orthorhombic C14H8ClNO2 (P212121, no. 19), pressurized to 4.5 GPa by MACE-MPA-0+D3(BJ) (machine-learned potential) (remark: doubtful: it relaxed to a cell whose proportions differ from the given one's by over 8%) => lowest optical phonon at the zone centre (negative if imaginary) 26.55 cm⁻¹
CO2 (Pnma) by r2SCAN+D3(BJ) => bulk modulus 9 GPa [experimental value: CO2 (Pa-3): bulk modulus 8 GPa (from measured speeds of sound)]
zinc-blende CdSe (F-43m), +2.4% biaxial strain in the (110) plane, other dimensions held by HSE12s => calculated smallest direct gap 1.422 eV, hole mass (harmonic mean over directions) 0.298 m_e [experimental value: unstrained CdSe (P63mc): hole mass 0.6 m_e; unstrained CdSe (sphalerite, F-43m): band gap 1.7 eV (300 K, direct)]
cubic W3Pt (Pm-3n, no. 223), at the lattice parameters of V3Pt by DFT-r2SCAN => longitudinal speed of sound in a polycrystal 5.897 km/s, transverse speed of sound in a polycrystal 2.769 km/s, elastic Debye temperature 388.0 K